Simulation summary

Compound  Space group  System  measured  Functional  Remark  Result
VW2MoSi8  P2/m  +2% biaxial strain in the (010) plane  -  WC  -  density of states within about 0.4 eV of the Fermi level 0.261 states/eV per atom
CaSnZnO$_3$  P4mm, tetragonal  -  -  MACE-MPA-0 (machine-learned potential)  doubtful: it includes the strain energy of another functional's geometry  formation energy -1.77 eV per atom
fluorite-type PtGa2  Fm-3m  -  volume 17.21 Å³/atom (diffraction)  PBEsol  -  volume 17.4 Å³ per atom
K$_2$Y$_2$S$_3$O  Pm, monoclinic  -  -  MS2  -  hole mass (harmonic mean over directions) 0.722 m_e